## cubic double perovskite barium yttrium niobate
LDA results
calculated lowest direct band-gap energy E_dir: 3.079 eV
measured: band gap 3.8 eV (powder, diffuse reflectance)

## rutile TiO2 (P42/mnm), +1.5% uniaxial strain along [110]
PBE results
calculated lowest direct band-gap energy E_dir: 1.893 eV
measured: unstrained TiO2 (rutile, P42/mnm): smallest direct gap 3.2 eV

## strontium monoxide (P63/mmc), wurtzite starting geometry
GW (G0W0@PBE) results
calculated lowest direct band-gap energy E_dir: 4.017 eV
measured: SrO (phase not stated): smallest direct gap 5.79 eV (2 K, at X)

## Pb2Cd3S4Se (Imm2), (001) plane strained biaxially by +0.75%
PBEsol results
calculated lowest direct band-gap energy E_dir: 1.087 eV